Computed values

crystal & space group & case & observed & method & remark & result \\
\hline
TiW3CN3 & Amm2, orthorhombic & - & - & hybrid DFT (HSE06) & - & theoretical E_gap 0.00 eV \\
Mg2Y3Hf & P4/mmm & - & - & MACE-MPA-0 (machine-learned potential) & - & G_VRH 22.98 GPa; Young's modulus (Voigt–Reuss–Hill average) 59.17 GPa; second-order elastic constant C11 80.12 GPa; second-order elastic constant C12 18.26 GPa; second-order elastic constant C13 41.94 GPa; second-order elastic constant C33 53.48 GPa \\
beta-tungsten monoboride & - & under uniaxial strain of +1% in the [001] direction & - & r²SCAN+SOC & - & density of states N(E) averaged over approximately EF ± 0.2 eV 0.377 states/eV per atom; ⟨vF⟩ 6.690 10⁵ m/s; E_strained − E_unstrained 1.265 meV atom⁻¹; uniaxial normal stress (compression negative) 4.101 GPa \\
CaIn2PbI3Br3 & P1, triclinic & - & - & PET-OMat-S (machine-learned potential) & - & G_VRH 5.13 GPa; Young's modulus (Voigt–Reuss–Hill average) 13.73 GPa; Γ-point frequency of the computational cell's topmost phonon branch 163.8 cm⁻¹; E_mix (ref. CaIn2PbBr6 and CaIn2PbI6, both R3) 5.562 meV atom⁻¹; Voigt-Reuss-Hill Poisson ratio ν_VRH 0.338; aggregate compressional wave velocity VP 2.194 km/s \\
Cs2Na2Mg4Sb3As & I4mm, tetragonal & - & - & PET-MAD-S 1.6 (machine-learned potential) & - & cell volume per atom 32.6 Å3/atom \\
WCu4Al3 & P4/mmm, tetragonal & - & - & PET-OMat-S (machine-learned potential) & - & G_VRH 46.59 GPa; Young's modulus (Voigt–Reuss–Hill average) 125.7 GPa; second-order elastic constant C11 216.1 GPa; second-order elastic constant C12 100.8 GPa; second-order elastic constant C13 129.9 GPa; second-order elastic constant C33 134.1 GPa \\
WMoSi & Pmmn, orthorhombic & - & - & DFT (PBEsol) & - & aggregate compressional wave velocity VP 6.083 km/s; transverse wave speed cT in a polycrystalline solid 3.342 km/s; θD^el 453.0 K \\
ordered Ga0.2Al0.8P & R3m, rhombohedral & - & - & DFT (r2SCAN) & - & hole effective mass mh* harmonically averaged over directions 0.338 m₀ \\
Sc2ZnGa & P4/mmm, tetragonal & - & - & SG4 & - & cell volume per atom 18.1 Å3/atom \\
Ba3Se2Te & P-3m1, trigonal & - & - & DFT (r2SCAN) & - & electron effective mass 0.41 m₀ \\
HfTiTaN3 & I4mm & - & - & hybrid DFT (HSE06) & - & density of states N(E) averaged over approximately EF ± 0.2 eV 0.292 states/eV per atom \\
CaAuP & P63/mmc, hexagonal & - & - & revTPSS & doubtful: it includes the strain energy of another functional's geometry & formation enthalpy -0.86 eV atom⁻¹ \\
LiYPtSi & F-43m, cubic & - & - & hybrid DFT (HSE06) & - & theoretical E_gap 1.28 eV \\
LaNiO3 & R-3c, rhombohedral & - & a = 5.456, c = 13.143 Å (298 K, X-ray powder diffraction), density = 7.219 g/cm³ (rhombohedral) & DFT (PBEsol) & - & unit-cell edge length a 5.412 Å; cell length c 12.94 Å; theoretical density 7.457 g/cc; average nearest-neighbor distance ⟨dNN⟩ 2.021 Å \\
MoTa2VC2 & Pm, monoclinic & - & - & DFT (r2SCAN) & - & cell volume per atom 12.7 Å3/atom \\
Hf2ZrTi3N6 & C2/m, monoclinic & under uniaxial strain of +1.6% in the [100] direction & - & hybrid DFT (HSE06) & - & theoretical E_gap 0.00 eV \\
pyrite-type SnO2 & Pa-3 & +1% uniaxial strain along [111], other dimensions held & unstrained SnO2 (rutile, P42/mnm): highest zone-centre phonon = 776 cm⁻¹ (single crystal, B2g, Raman) & rigid-ion Morse (force field) & without LO-TO splitting & ω_max(Γ) 766 cm⁻¹ \\
SrPt3Si2 & P6/mmm, hexagonal & - & - & DFT (PBEsol) & - & formation enthalpy -0.87 eV atom⁻¹ \\
K2ThIBr5 & Cm & - & - & HSE06+D3(BJ) & - & Γ-point frequency of the computational cell's topmost phonon branch 180.8 cm⁻¹; E_mix (ref. K2ThI6 and K2ThBr6, both P-31m) 0.736 meV atom⁻¹ \\
PtRhCuAl & P42/mmc, tetragonal & - & - & hybrid DFT (HSE06) & - & formation enthalpy -0.78 eV atom⁻¹ \\
AlB4P3As2 & R3m, rhombohedral & external pressure of 6 GPa & - & DFT (r2SCAN) & - & cell volume per atom 13.5 Å3/atom \\
cadmium silicon phosphide chalcopyrite & - & - & - & r²SCAN+D3(BJ)-ATM & - & static dielectric constant 12.0 \\
Sc2S3 (scandium sesquisulfide) & P21/m, monoclinic & - & Sc2S3 (orthorhombic, Fddd): density = 2.91 g/cm³ (298 K) & DFT (r2SCAN) & - & theoretical density 2.832 g/cc; average nearest-neighbor distance ⟨dNN⟩ 2.510 Å; unit-cell edge length a 6.446 Å; length of lattice vector b 3.719 Å; cell length c 9.299 Å; lattice parameter β (conventional cell) 101.7 degrees \\
Ti3S5Se & Cm, monoclinic & at the lattice parameters of Hf3S5Se & - & r²SCAN+D3(BJ) & - & lowest Γ-point phonon frequency excluding acoustic modes (imaginary reported as negative) -76.67 cm⁻¹ \\